potarite (PdHg) in P4/mmm
functional: DFT-r2SCAN
bulk modulus: 130 GPa

CdZn<sub>2</sub>F<sub>6</sub> in Pnma
functional: DFT-r2SCAN
bulk modulus: 106 GPa

ZrAl8C7 in R-3m
functional: DFT-r2SCAN
bulk modulus: 179 GPa

YAl<sub>2</sub>N<sub>3</sub> in Cmc2<sub>1</sub>
functional: DFT-r2SCAN
bulk modulus: 176 GPa

Ba<sub>2</sub>Cu<sub>2</sub>Ga in Immm
functional: DFT-PBEsol
bulk modulus: 31 GPa

Pt<sub>4</sub>CuAl in Cmmm
functional: DFT-r2SCAN
bulk modulus: 235 GPa

Co<sub>2</sub>AlGe<sub>2</sub> in P-3m1
functional: DFT-r2SCAN
bulk modulus: 152 GPa

CuI in P-3m1
functional: DFT-r2SCAN
bulk modulus: 17 GPa
experiment: CuI (F-43m): bulk modulus = 35.5 GPa

TiVO4 in P21/m
functional: r2SCAN+rVV10
bulk modulus: 185 GPa

ScGa<sub>3</sub>Al<sub>2</sub> in P4/mmm
functional: DFT-r2SCAN
bulk modulus: 82 GPa

Li<sub>4</sub>Mg<sub>3</sub>Zn<sub>9</sub>In<sub>4</sub>S<sub>20</sub> in P1
functional: r2SCAN+rVV10
bulk modulus: 60 GPa

HfPt<sub>6</sub>Sn in P4/mmm
functional: DFT-r2SCAN
bulk modulus: 230 GPa

Fe<sub>3</sub>Al<sub>3</sub>Si<sub>2</sub> in P-1
functional: DFT-r2SCAN
bulk modulus: 136 GPa

Sm6Ge2RuS14 in P21
functional: DFT-r2SCAN
bulk modulus: 70 GPa

Ba<sub>2</sub>SnP<sub>2</sub>Te in Pnma
functional: r2SCAN+rVV10
bulk modulus: 21 GPa

LaNi<sub>2</sub>Zn<sub>3</sub> in P6/mmm
functional: DFT-r2SCAN
bulk modulus: 106 GPa

Mn<sub>3</sub>Fe<sub>3</sub>Si<sub>2</sub> in R3m
functional: DFT-r2SCAN
bulk modulus: 138 GPa

Sb2O3 in Pccn
functional: r2SCAN+rVV10
bulk modulus: 33 GPa
experiment: bulk modulus = 27 GPa (powder, high-pressure X-ray diffraction)

Bi2Sc2In2S9 in P21/m
functional: r2SCAN+rVV10
bulk modulus: 38 GPa

BaZrIr<sub>4</sub>Al<sub>3</sub> in P4/mmm
functional: DFT-r2SCAN
bulk modulus: 110 GPa

BaAuGe in P6<sub>3</sub>/mmc
functional: DFT-r2SCAN
bulk modulus: 54 GPa

V4GaC3 in P63/mmc
functional: DFT-r2SCAN
bulk modulus: 237 GPa

BaLa<sub>2</sub>Al<sub>2</sub>TiO<sub>9</sub> in P3c1
functional: DFT-r2SCAN
bulk modulus: 190 GPa

Ti<sub>2</sub>AlB<sub>6</sub> in P6/mmm
functional: DFT-r2SCAN
bulk modulus: 234 GPa

K2NiO2 in I4/mmm
functional: DFT-r2SCAN
bulk modulus: 34 GPa

TiCl<sub>2</sub>F<sub>2</sub> in I4<sub>1</sub>/a
functional: DFT-r2SCAN
bulk modulus: 10 GPa

Co<sub>2</sub>FeN<sub>3</sub> in Imm2
functional: DFT-r2SCAN
bulk modulus: 181 GPa

Rb<sub>3</sub>SbTe<sub>3</sub> in P2<sub>1</sub>3
functional: r2SCAN+rVV10
bulk modulus: 12 GPa

CaY<sub>3</sub>Si<sub>8</sub>CN<sub>13</sub> in P3
functional: DFT-r2SCAN
bulk modulus: 174 GPa

ZnIn<sub>2</sub>SnN<sub>4</sub> in Pc
functional: r2SCAN+rVV10
bulk modulus: 149 GPa

LiIrO3 in C2/m
functional: DFT-r2SCAN
bulk modulus: 94 GPa

Zr<sub>13</sub>Nb<sub>3</sub>N<sub>16</sub> in Pm-3m
functional: DFT-PBEsol
bulk modulus: 279 GPa